At the DFT-LDA level, a neutral Al-on-Sc antisite in Sc2AlN3 (Immm) (30-atom cell, from the pure elements) (remark: doubtful: it includes the strain energy of another functional's geometry) shows a ΔE$_f$ of 2.1 eV. At the r2SCAN meta-GGA level, the (001) surface of TiO2 (Pnma) (13.6 Å film) shows a calculated direct band gap of 3.171 eV. As measured, bulk TiO2 (anatase, I41/amd) has a smallest direct gap of 3.98 eV (experiment quoted from earlier work). According to DFT (PBEsol), the (11-20) surface of Li2ZnSi3 (P3m1) (8.1 Å film) has a work function φ of 4.0 eV. According to SevenNet-l3i5 (machine-learned potential), Cr$_3$MoFeCoB$_4$ (Pm, #6) has a bulk modulus of 292 GPa. At the HSE06@PBE level, the (0001) surface plane of alpha-quartz SiO$_2$ (P3$_1$21, #152) (7.3 Å thick) shows a calculated direct band gap of 5.557 eV. In the lab, bulk SiO2 (P42/mnm) shows an optical gap of 8.75 eV (single crystal, 290 K, optical absorption threshold). At the MACE-MPA-0 (machine-learned potential) level, the (110) surface plane of Au (13.2 Å thick) shows a specific surface energy of 0.9 J m⁻². When Au (fcc, Fm-3m) is measured, the mean surface energy is 1.4 J/m². At the DFT (PBE) level, the Pt-Al compound Pt$_2$Al$_3$ (P$\bar{3}$m1, #164) shows a density of states within about 0.2 eV of the Fermi energy of 0.177 states/eV per atom. At the LAK level, a sheet of In4Se3S shows a calculated band-gap energy of 2.3 eV. At the LAK level, neutral $\mathrm{V_{In}}$ in CuPt-ordered In$_{0.5}$Ga$_{0.5}$P (R3m, #160) (supercell size: 28 atoms, reference: pure elements) (remark: doubtful: it includes the strain energy of another functional's geometry) shows a ΔE$_f$ of 4.4 eV. At the HSEsol level, Y$_3$TiO$_6$ (yttrium titanium oxide) (P$\bar{6}$2m, #189) shows a largest local magnetic moment (spin contribution) of 0.724 μB. According to rev-vdW-DF2, the (100) surface plane of tetragonal SrTiO$_3$ (5.5 Å thick) has a calculated band-gap energy of 3.2 eV. As measured, bulk SrTiO3 (perovskite, I4/mcm) has a band gap of 3.26 eV (single crystal, 3 K, optical absorption). At the DFT (PBE) level, the (11$\bar{2}$0) surface plane of Al$_2$NP (P3m1, #156) (5.2 Å thick) shows a valence band maximum below the vacuum level of 5.4 eV. At the PW91 level, the Ir-Pd compound IrPd (P4/mmm, #123) shows an average volume per atom of 15 Å^3/atom. According to LDA+SOC, GeSb2Se4 (R3m) (remark: doubtful: it includes the strain energy of another functional's geometry) has a heat of formation of -0.2 eV atom⁻¹. According to PET-OMat-S (machine-learned potential), LiIn3 (Pm-3m) has an average volume per atom of 24 Å^3/atom. At the DFT-LDA level, a 2D slab of ordered HfTe$_{1.75}$Se$_{0.25}$ (remark: doubtful: it includes the strain energy of another functional's geometry) shows a heat of formation of -0.8 eV atom⁻¹.